crystal  symmetry  system  observed  theory  remark  result
GeSSe  #156  -  -  rVV10  -  electronic density of states near the Fermi level (within about 0.2 eV) 0.232 states/eV per atom; Voigt–Reuss–Hill shear modulus 17.64 GPa; Young's modulus (Voigt–Reuss–Hill average) 45.98 GPa; elastic modulus C$_{11}$ 108.8 GPa; elastic modulus C$_{12}$ 44.91 GPa; elastic modulus C$_{13}$ 18.45 GPa
Zr$_2$MoAu  #225  under biaxial strain of +2% in the (001) plane  -  PET-OMat-S (machine-learned potential)  -  elastic strain energy 8.072 meV atom⁻¹; average in-plane stress (tensile positive) 3.393 GPa
TiVBr6  P-31m  -  -  r²SCAN+D3(BJ)  -  calculated density 4.238 g cm⁻³; ⟨d$_{NN}$⟩ 2.530 Å; length of lattice vector a 6.528 Å; cell length c 6.140 Å; mean Ti-site bond distance (CN = 6) 2.525 Å
YNi$_3$Ag$_2$  #191  -  -  HISS  -  electronic density of states near the Fermi level (within about 0.2 eV) 0.388 states/eV per atom
Nb2Mo3  R-3m  -  -  DFT-r2SCAN  -  electronic density of states near the Fermi level (within about 0.2 eV) 0.533 states/eV per atom
Mg$_2$YNbO$_6$  #146  -  -  SevenNet-0 (machine-learned potential)  -  lowest optical-branch frequency at the BZ center (negative for an imaginary mode) 158.1 cm-1
ZnIn4As4S  R3m  -  -  GAM  -  formation enthalpy -0.18 eV per atom
MgZr3N4  I4/mmm  -  -  DFT-HSE06  -  formation enthalpy -1.69 eV per atom
ReRh$_2$  #63  -  -  r²SCAN+rVV10  -  formation enthalpy -0.20 eV per atom
TlInBi$_2$S$_4$  #166  superlattice with 1/1 periodicity  -  r²SCANh  -  mean atomic volume 26.8 Å^3/atom
CrCu$_3$  #225  -  -  vdW-DF-cx  not the ground state  electronic density of states near the Fermi level (within about 0.2 eV) 0.578 states/eV per atom; average Fermi velocity 4.316 10⁵ m/s; DOS spin polarization near E$_F$ 4.67 %; largest atomic spin magnetic moment 3.049 Bohr magnetons
Hg$_2$Zn$_3$S$_3$Se$_2$  #160  -  -  DFT-r2SCAN  -  mean atomic volume 23.2 Å^3/atom
Ta$_2$AuSi  #123  -  -  rVV10  -  formation enthalpy -0.09 eV per atom
ZrGeO$_4$  #65  under biaxial strain of +0.8% in the (010) plane  unstrained ZrGeO4 (I41/a): volume = 10.41 Å³/atom (diffraction)  rigid-ion Morse (force field)  -  mean atomic volume 11.2 Å^3/atom
LuFCl2  C2/c  at 4 GPa  -  DFT-HSE06  -  computed min. direct gap 6.421 eV
NbNi$_5$  #216  at 6 gigapascals  -  OFR2  -  mean atomic volume 11.2 Å^3/atom
Mg$_3$Ti$_2$Ru  #123  fixed Mg$_3$Sc$_2$Ru cell  -  PBEsol+DMFT  -  largest long-lived d-shell local moment in the paramagnetic state 0.354 Bohr magnetons; maximum equal-time d-shell moment 1.702 Bohr magnetons; quasiparticle mass enhancement factor m*/m$_b$ 1.278
HP-clinoenstatite MgSiO$_3$  -  at 4 gigapascals  MgSiO3 (enstatite, Pbca) at ambient pressure: band gap = 8.8 eV (300 K, normal-incidence specular reflectance)  DFT-HSE06  -  computed energy gap 6.81 eV
Y3HfZr2P6  C2/m  -  -  vdW-DF-cx  -  electronic density of states near the Fermi level (within about 0.4 eV) 0.370 states/eV per atom
CaPdSiN  #129  -  -  DFT-r2SCAN  doubtful: the k-mesh, or the interpolation on it, may be too coarse  electronic density of states near the Fermi level (within about 0.2 eV) 0.151 states/eV per atom
NbVAl6  P4/mmm  -  -  DFT (LDA)  -  electronic density of states near the Fermi level (within about 0.2 eV) 0.201 states/eV per atom
chalcopyrite ZnGeAs2  I-42d  -1% uniaxial strain along [100]  unstrained ZnGeAs2 (I-42d): band gap = 1.15 eV  DFT-PBEsol  -  computed energy gap 0.19 eV
Al$_7$As$_4$Sb$_3$  #160  fixed Al$_7$P$_4$Sb$_3$ cell  Al7As4Sb3 (alloy, F-43m): band gap = 1.64 eV (film, photocurrent spectrum)  DFT-HSE06  -  computed energy gap 1.09 eV
CoNi$_2$Cu  #123  -  -  SCAN  doubtful: it includes the strain energy of another functional's geometry  formation enthalpy 0.01 eV per atom